Crystal & Space group & Case & Method & Remark & Result & lab value \\
\hline
CsB$_2$C$_4$N & P3 & - & r2SCAN+rVV10 & - & magnetic moment 0.0 μ_B/atom & - \\
CaAl2Si2-type Cd$_2$BaAs$_2$ & - & - & an optimally tuned hybrid with spin-orbit coupling & - & theoretical VBM–CBM gap 0.9 eV & band gap 0.73 eV (powder, photoluminescence) \\
Hg$_2$Nb$_5$Te$_2$ (001) surface & I4/mmm & - & r2SCAN+rVV10 & - & surface formation energy 0.3 J m-2 & - \\
Lu3Ru4Ge13 & Pm-3n & - & DFT-PBEsol & - & magnetic moment 0.0 μ_B/atom & - \\
σ-Ni2P2O7 & P21/c & - & r2SCAN+U & - & maximum on-site magnetic moment 1.74 μB; μ$_{0M}$ 0.00 T; lowest energy among non-FM spin configurations, referenced to FM -3 meV per magnetic atom & - \\
Zn$_4$OsRu$_3$Ni$_{24}$ & P4/mmm & - & DFT (r2SCAN) & - & G 96 GPa; Young's modulus 248 GPa & - \\
GaIn$_3$Zn$_4$As$_4$Te$_4$ (010) surface & P1 & - & r2SCAN+rVV10 & - & surface formation energy 0.6 J m-2 & - \\
Au$_2$PdZr (201) surface & Pmmn & - & DFT (r2SCAN) & - & surface formation energy 1.4 J m-2 & - \\
NaLi5Mg2V8B18F2 & P3m1 & - & DFT (r2SCAN) & - & enthalpy of formation -0.9 eV atom⁻¹ & - \\
SmCo2Ge2 & I4/mmm & - & DFT (r2SCAN) & - & B$_0$ 118 GPa & - \\
In$_5$N$_4$ & R3m & - & r2SCAN+rVV10 & - & G 44 GPa; Young's modulus 117 GPa & - \\
BaO & P63/mmc & (11-20) surface & DFT (r2SCAN) & - & surface formation energy 0.4 J m-2 & - \\
Ga$_{14}$Sr$_{12}$O$_{33}$ & I$\bar{4}$ & - & hybrid DFT (HSE06) & - & magnetic moment 0.0 μ_B/atom & - \\
Hg$_2$K$_{12}$AsTe$_5$ & R$\bar{3}$m & - & r2SCAN+rVV10 & - & enthalpy of formation -1.0 eV atom⁻¹ & - \\
Cr$_4$BaS$_7$ & P2$_1$/c & - & DFT (r2SCAN) & - & B$_0$ 63 GPa & - \\
Ti$_5$Ge$_4$N$_3$ & R$\bar{3}$m & - & DFT (r2SCAN) & - & theoretical density 6.02 g/cm^3; formation energy with respect to competing phases 98 meV/atom; atomisation energy per atom 5.55 eV atom⁻¹; N(E$_F$) 0.46 per eV per atom & - \\
alpha-hafnium nitride iodide & - & - & DFT (r2SCAN) & - & theoretical VBM–CBM gap 2.1 eV & - \\
NaSiTe2 & P-421c & - & DFT-PBEsol & - & enthalpy of formation -0.4 eV atom⁻¹ & - \\
FeMg$_3$O$_4$ & Pm$\bar{3}$m & pH: 7 & a Pourbaix diagram (r2SCAN+U, with tabulated energies of ions and oxides) & - & energy above the Pourbaix hull at pH = 7 and E = 0 V 0.35 eV atom⁻¹; proportion of atoms other than O and H forming aqueous or gaseous species at 0 V and pH 7 100 %; volume of oxygen-bearing solid decomposition products relative to the original volume at 0 V and pH 7 0.0 & - \\
RhPt2 & Immm & (012) surface & r2SCAN+rVV10 & - & E$_{vac}$ − E$_F$ 5.3 eV & - \\
AlSiCN & Pmc2$_1$ & - & hybrid DFT (HSE06) & - & theoretical VBM–CBM gap 3.5 eV & - \\
Sn(SeO$_4$)$_2$ (tin(IV) selenate) & P$\bar{3}$ & - & r2SCAN+rVV10 & - & average volume per atom 14 A^3/atom & - \\
Hg$_3$MgTe$_4$ & I$\bar{4}$2m & - & r2SCAN+rVV10 & - & theoretical density 6.86 g/cm^3; formation energy with respect to competing phases 13 meV/atom; atomisation energy per atom 2.12 eV atom⁻¹ & - \\
GaFe$_3$B$_4$ (001) surface & Pmmm & - & DFT (r2SCAN) & - & surface formation energy 1.4 J m-2 & - \\
SrSi4O9 & P21 & - & DFT (r2SCAN) & - & magnetic moment 0.0 μ_B/atom & - \\
CdIBr & Pmmn & - & hybrid DFT (HSE06) & - & theoretical direct band gap 2.90 eV; bandgap calculated with spin–orbit coupling (SOC) 2.73 eV & - \\
MgLaSiO$_4$F & C2/c & - & DFT (r2SCAN) & - & magnetic moment 0.0 μ_B/atom & - \\
Ga4Al12GeAs15 & R3m & (10-11) surface & DFT (r2SCAN) & on the Al4GeAs3 side of (10−11), N next to Al, H to Ge & DFT-r2SCAN reaction barrier for NH$_3$ dissociation from the adsorbed molecular precursor 1.16 eV; DFT-r2SCAN transition-state energy for bond cleavage in NH$_3$ -0.47 eV; dissociative chemisorption energy of NH$_3$ with fragments on neighbouring sites at the r²SCAN level -0.91 eV & - \\
RbAuO$_4$H$_4$ & I222 & - & r2SCAN+rVV10 & - & theoretical density 5.13 g/cm^3; formation energy with respect to competing phases -15 meV/atom; atomisation energy per atom 3.57 eV atom⁻¹ & - \\
Ti2CuAuSi2 & Pmc21 & (130) surface & DFT (r2SCAN) & - & surface formation energy 1.8 J m-2 & - \\
Cs3BiV2O8 & P-3m1 & (10-11) surface & DFT (r2SCAN) & - & surface formation energy 0.4 J m-2 & - \\
La2AlP3 & Pnma & - & DFT (r2SCAN) & - & theoretical density 4.66 g/cm^3; formation energy with respect to competing phases 40 meV/atom; atomisation energy per atom 5.03 eV atom⁻¹ & - \\